| formula | space group | case | method | remark | result | observed |
|---|---|---|---|---|---|---|
| tetragonal Sc2In3GaN6 | #99 | - | PBEsol | - | calculated energy separation between the highest filled and lowest empty states 0.047 eV | - |
| trigonal magnesium germanium nitride(11-20) surface | #156 | 16.0 Å film | vdW-DF-C09 | - | calculated smallest valence-to-conduction band gap at the same k-point 0.529 eV | MgGeN2 (Pna21): band gap = 4.28 eV (film, optical transmittance) |
| rhombohedral Sb2SeTe2 | #160 | 2D slab, 2 layers | HSE06@PBE | doubtful | E_vac − E_VBM 4.5 eV | - |
| monoclinic Zr2Ta5C7 | #12 | neutral V_C (site 2 of 4), 28-atom cell | PBE | - | average DOS within approximately ±0.4 eV of the Fermi level 0.300 states/eV per atom | - |
| orthorhombic MoW2Sn6 | #21 | - | r2SCAN | - | crystal density 11.16 g/cm³; ⟨d_NN⟩ 2.899 Å; cell length a 5.202 Å; unit-cell parameter b 9.014 Å; c lattice constant 7.462 Å; average distance d_avg from Mo to the 10 nearest atoms 2.961 Å | - |
| orthorhombic Ni2CuAl(110) surface | #25 | 4.2 Å film | PET-OMat-S (machine-learned potential) | - | E_surf 1.5 J m⁻² | - |
| orthorhombic barium germanate | #19 | - | r²SCAN0 | - | calculated energy gap 6.6 eV | - |
| K2NiF4-type Ba2RuO4(001) surface | - | 13.3 Å film | LDA | - | work function φ 2.3 eV | - |
| trigonal ordered Hg0.5Zn0.5S | #156 | Li_Hg, 1 in 9 | PBEsol | doubtful | total magnetization of the cell 0.479 μB; max. atomic spin moment m_s 0.034 μB | - |
| alpha-HgI2 | P42/nmc | sheet, 3 layers | LDA | - | electron affinity (EA) 4.6 eV | - |
| zinc-blende GaSb | F-43m | (110) surface, 11.0 Å film | PET-MAD-S 1.6 (machine-learned potential) | - | E_surf 0.6 J m⁻² | - |
| MgZnSe2 | R3m | (11-20) surface, 4.0 Å film | r2SCAN | - | electron affinity (EA) 3.0 eV | - |
| hcp silver(0001) surface | - | 16.4 Å film | PBE+D3(BJ) | - | calculated energy gap 0.0 eV | bulk Ag (Fm-3m): band gap = 0 eV (a metal, no gap) |
| rhombohedral Nb4C3 | #166 | - | PET-OMat-S (machine-learned potential) | - | volume 13 Å³/atom | - |
| trigonal In2GaSb3 | #156 | neutral V_Sb (next to 4 In), 24-atom cell, from the pure elements | RPBE | doubtful: it includes the strain energy of another functional's geometry | energy of formation 1.2 eV | - |
| Ba4Zr2SnPbO12 | I4/mmm | - | r²SCANh | - | calculated energy gap 2.6 eV | - |